Calculated properties

| Compound | Symmetry | System | Method | Remark | Result | experimental value |
|---|---|---|---|---|---|---|
| NiCoRu2Si8 | R-3m | - | PBE | - | formation energy from the elements -0.3 eV/atom | - |
| Na4LuCrO5 | Cmcm | - | PBE+U | - | largest local magnetic moment (spin contribution) 2.910 Bohr magnetons | - |
| cubic CaTiO3 | Pm-3m | -1% biaxial strain in the (001) plane | PET-OMat-S (machine-learned potential) | - | E(ε) − E(0) 2.769 meV/atom; direction-averaged in-plane stress σ_ip (positive for tension) -3.850 GPa | - |
| AlZr2N MAX phase | - | - | MACE-MPA-0 (machine-learned potential) | - | V/N 16 Å3/atom | - |
| Ni2In3 | P-3m1 | +0.5% biaxial strain in the (11-20) plane | LDA | - | density of electronic states g(E) within roughly 0.2 eV on either side of the Fermi level 0.321 states/eV per atom; direction-averaged in-plane stress σ_ip (positive for tension) 1.003 GPa | - |
| Cd12EuNa10 | I-43m | - | PBE+U | - | net magnetization 0.3 Bohr magnetons per atom | - |
| lanthanum dititanate | Fd-3m | at the lattice parameters of La2Zr2O7 | PBE | doubtful | directional harmonic mean hole mass ⟨1/m_h*⟩⁻¹ 1.416 m0 | - |
| GaVLi2O4 | P2/m | at the lattice parameters of Li2VAlO4 | PBE | - | average nearest-neighbor distance ⟨d_NN⟩ 2.019 Å; mean Ga-site bond distance (CN = 6) 2.004 Å | - |
| Ti3HfSi4 | P21/m | (001)-plane biaxial strain: -1.5% | r²SCAN+rVV10 | - | density of electronic states g(E) within roughly 0.4 eV on either side of the Fermi level 0.342 states/eV per atom | - |
| TiCoNiSi6 | P3m1 | at 5 GPa | PET-MAD-S 1.6 (machine-learned potential) | - | V/N 13 Å3/atom | - |
| NaSr2SiI | P4mm | -2% uniaxial strain along [001] | r2SCAN | - | E(ε) − E(0) 1.846 meV/atom; uniaxial stress (tension positive) -0.564 GPa | - |
| ScAlN2 | P3m1 | at 15 GPa | r2SCAN | - | directional harmonic mean hole mass ⟨1/m_h*⟩⁻¹ 0.416 m0 | - |
| Al2Ga3InN6 | P3m1 | - | PET-OMAD-S+D3(BJ) (machine-learned potential) | - | V/N 12 Å3/atom | - |
| hcp gold | - | (11-20) plane strained biaxially by +1%, remaining dimensions unchanged | PBE | - | minimum optical phonon frequency ω_min at the Γ point (imaginary modes negative) 32.50 cm^-1 | - |
| TaHfGe2 | P4/mmm | - | MACE-MPA-0 (machine-learned potential) | - | Hill-averaged shear modulus G_H 49.93 GPa; VRH-averaged elastic modulus E 133.0 GPa; elastic tensor component C11 198.2 GPa; elastic tensor component C12 150.0 GPa; elastic tensor component C13 46.44 GPa; elastic tensor component C33 303.0 GPa | - |
| Ti2CaBaO6 | P4/mmm | - | r2SCAN | - | electron effective mass m* 0.62 m0 | - |
| phenacite-type germanium(IV) nitride | - | - | PBE | - | electron effective mass m* 0.23 m0 | - |
| magnesia | - | 2D slab | LDA | - | electron affinity 1.3 eV | - |
| Ru2ZrBa3O9 | P63/mmc | (0001) plane strained biaxially by -3.6%, remaining dimensions unchanged | PBEsol | doubtful | E(ε) − E(0) 41.38 meV/atom | - |
| Ag2InScO4 | P-3m1 | - | HSE06 | - | calculated E_g 1.7 eV | - |
| cadmium(II) fluoride | - | 2D slab | r2SCAN | - | formation energy from the elements -2.3 eV/atom | - |
| 6H-SiC | P63mc | +2% biaxial strain in the (0001) plane | PBEsol | - | V/N 11 Å3/atom | unstrained SiC (6-layer polytype, P63mc): volume 10.36 Å³/atom (diffraction) |
| Si2CGe | I-42d | +2% biaxial strain in the (001) plane | GLLB-SC | - | directional harmonic mean hole mass ⟨1/m_h*⟩⁻¹ 0.449 m0 | - |
| zinc germanium nitride | R3m | - | PBEsol0 | - | calculated smallest direct gap 1.282 eV | ZnGeN2 (Pna21): band gap 3.3 eV (approximate value) |
| NiCu | P-6m2 | 7.5 GPa | r2SCAN | doubtful | net magnetization 0.1 Bohr magnetons per atom | - |
| Co2GaAl | P4/mmm | +2% biaxial strain in the (110) plane | PET-MAD-S 1.6 (machine-learned potential) | - | E(ε) − E(0) 10.05 meV/atom; direction-averaged in-plane stress σ_ip (positive for tension) 6.792 GPa | - |
| Ta3NbS7Se | P3m1 | -3% biaxial strain in the (0001) plane | PBE+D3(BJ) | - | unit-cell parameter a 3.219 Å; c 23.80 Å; crystallographic density D_x 7.304 g/cm^3; average nearest-neighbor distance ⟨d_NN⟩ 2.456 Å; min. Se–1NN distance 2.573 Å; maximum distance from Se to its first-shell neighbors 2.573 Å | - |
| yttrium(III) oxide | P-4m2 | - | PBEsol | - | elastic tensor component C33 213.9 GPa; elastic tensor component C44 27.37 GPa; Voigt-Reuss-Hill Poisson ratio ν_VRH 0.321; longitudinal acoustic velocity (polycrystalline average) 6.076 km s⁻¹; shear sound speed (polycrystalline) 3.118 km s⁻¹; elastic-constant Debye temperature T_D 418.6 K | Y2O3 (Ia-3): Poisson's ratio 0.299 (polycrystal, 99.7% dense, ultrasonic), longitudinal speed of sound 6.931 km/s (polycrystal, 99.7% dense, ultrasonic), transverse speed of sound 3.67 km/s (polycrystal, 99.99% dense, ultrasonic pulse-echo); Y2O3 (cubic, Ia-3): Debye temperature 465 K (single crystal) |
| Ge2CO6 | C222 | - | PBE | - | calculated smallest direct gap 3.037 eV | - |
| ScInCu2O4 | P2/m | at the lattice parameters of Cu2InAlO4 | PBE0 | - | calculated E_g 3.9 eV | - |
| Zr2SSe3 | - | sheet | LDA | - | average nearest-neighbor distance ⟨d_NN⟩ 2.588 Å; z_max − z_min of the atomic positions 3.179 Å; unit-cell parameter a 3.682 Å; unit-cell parameter b 6.372 Å; mean Zr-site bond distance (CN = 6) 2.624 Å | - |
| Ba2Hf2Bi3Br3 | P-6m2 | - | PET-OMat-S (machine-learned potential) | - | formation energy from the elements -0.9 eV/atom | - |